DFT results

According to HSE06, Ag2Cr3TaS8 (R-3m) (spins 120° order) has a max. atomic spin moment ms of 2.955 Bohr magnetons. According to HSE06, orthorhombic CrLaO3 (remark: not the ground state) has a max. atomic spin moment ms of 2.811 Bohr magnetons. As measured, it has an ordered moment of 2.5 μB (orthorhombic perovskite, for Cr, neutron diffraction). According to TM, C14H8Fe2N6O4S4 (No. 2) (at a pressure of 8 GPa) has a max. atomic spin moment ms of 1.883 Bohr magnetons. According to GAM, AgI4Ni (No. 5) ([010], [100] shear strain component = +4.5%) has a max. atomic spin moment ms of 1.157 Bohr magnetons. At the r²SCAN level, Co5NiO8 (No. 160) shows a max. atomic spin moment ms of 2.560 Bohr magnetons. At the PBEsol+U level, HIMnO (No. 36) (remark: doubtful: differences from other cells or methods may come from unequal k-meshes, smearings or other settings) shows a max. atomic spin moment ms of 4.757 Bohr magnetons. At the r2SCAN+rVV10 level, FeIO (No. 13) shows a max. atomic spin moment ms of 3.868 Bohr magnetons. At the r2SCAN-L level, MnF3 (C2/c) (spins up-up-down-down) shows a max. atomic spin moment ms of 3.647 Bohr magnetons and an E − E(FM start) of 79.51 meV per Mn atom. In experiments on MnF3 (monoclinic, C2/c), the ordered moment is 4 μB (for Mn, 4.2 K). According to LAK, GaNdO3 (No. 62) (biaxial ε∥ = +1%, (001) plane) has a max. atomic spin moment ms of 2.731 Bohr magnetons. Measurements on unstrained GaNdO3 (Pnma) find an ordered moment of 1.1 μB (for Nd, powder neutron diffraction). At the r²SCAN level, AsHf6MnP (No. 174) (ferromagnetically ordered) (remark: doubtful) shows a max. atomic spin moment ms of 1.865 Bohr magnetons. At the rSCAN level, FeLuNO (No. 123) shows a max. atomic spin moment ms of 3.589 Bohr magnetons. At the PBEsol level, F6MoPb (No. 149) (-3% uniaxial deformation along [0001]) shows a max. atomic spin moment ms of 1.649 Bohr magnetons, a total energy per atom referenced to zero strain of 1.001 meV per atom and a stress along the uniaxial loading direction (positive for tension) of -0.752 GPa. At the WC level, AlCuF6 (No. 148) shows a max. atomic spin moment ms of 1.066 Bohr magnetons. At the r²SCAN level, FeGaO4 (I41md) (+1.6% biaxial strain in the (001) plane, other dimensions held) shows a max. atomic spin moment ms of 2.328 Bohr magnetons, an average of the two in-plane principal stresses (tension taken as positive) of 6.601 GPa and an average DOS within approximately ±0.4 eV of the Fermi level of 0.169 states/eV per atom. According to PBEsol, BaCeCo2O6 (P4/mmm) (at 2 GPa) (remark: doubtful) has a max. atomic spin moment ms of 0.967 Bohr magnetons. According to r2SCANh, Ni2SiO4 (Fd-3m) has a max. atomic spin moment ms of 1.705 Bohr magnetons. Measurements on Ni2SiO4 (Pnma) find an ordered moment of 2.08 μB (for Ni, 2 K, neutron powder diffraction). At the HLE17 level, GeNiO3 (No. 63) shows a max. atomic spin moment ms of 1.584 Bohr magnetons. At the r2SCAN+rVV10 level, C5H10N2NiO8 (No. 2) (at a pressure of 2 GPa) shows a max. atomic spin moment ms of 1.706 Bohr magnetons. According to HSE06, BaCaCoMnO5 (No. 139) (+2% uniaxial deformation along [001], cell otherwise fixed) has a max. atomic spin moment ms of 3.526 Bohr magnetons. At the r²SCAN level, BaK2MnO8V2 (No. 164) (+2% biaxial strain in (11-20), no Poisson relaxation) shows a max. atomic spin moment ms of 4.486 Bohr magnetons, a total energy per atom referenced to zero strain of 5.524 meV per atom and an average of the two in-plane principal stresses (tension taken as positive) of 3.082 GPa. At the PBEsol+U level, CrCuO3SSr2 (No. 59) (moments alternating up-down-up-down) shows a max. atomic spin moment ms of 2.345 Bohr magnetons and a ΔE relative to the FM-initialised state of -1.268 meV per Cr atom. At the HSE06 level, MnSnSr (No. 129) (at a pressure of 2 GPa) shows a max. atomic spin moment ms of 4.300 Bohr magnetons. According to HSE06, double perovskite FeNbO6Sr2 (No. 87) (remark: not the ground state; doubtful: the run may have ended in a false, metastable or unconverged electronic or spin state) has a max. atomic spin moment ms of 0.939 Bohr magnetons. According to r²SCAN, As4BaFe2O14 (No. 15) (in the BaFe2P4O14 lattice) has a max. atomic spin moment ms of 4.173 Bohr magnetons. At the r²SCAN level, Cs2F5Mo (No. 123) shows a max. atomic spin moment ms of 2.535 Bohr magnetons. According to HISS, AgINi2O6 (No. 146) (biaxial ε∥ = +1%, (0001) plane) (remark: not the ground state) has a max. atomic spin moment ms of 1.803 Bohr magnetons, a total energy per atom referenced to zero strain of 2.031 meV per atom and an average of the two in-plane principal stresses (tension taken as positive) of 2.838 GPa. At the HSEsol level, CsF6Ir (No. 166) (+0.75% uniaxial deformation along [0001]) shows a max. atomic spin moment ms of 1.383 Bohr magnetons. At the r²SCAN level, Ba4O8RuTi (No. 65) (-1% uniaxial deformation along [010]) shows a max. atomic spin moment ms of 1.414 Bohr magnetons, a total energy per atom referenced to zero strain of 0.890 meV per atom and a stress along the uniaxial loading direction (positive for tension) of -1.651 GPa. According to EV93, C14H20CuF12N2O2 (No. 13) has a max. atomic spin moment ms of 0.566 Bohr magnetons. At the HSE06 level, AuCoNa2O4 (No. 6) (+2% biaxial strain in (100), no Poisson relaxation) shows a max. atomic spin moment ms of 1.793 Bohr magnetons. According to TM, VZr3S7Se (P3m1) has a max. atomic spin moment ms of 1.321 Bohr magnetons. According to HSE06, FeO6Sb2Sr (No. 146) (remark: doubtful: the run may have ended in a false, metastable or unconverged electronic or spin state) has a max. atomic spin moment ms of 3.799 Bohr magnetons.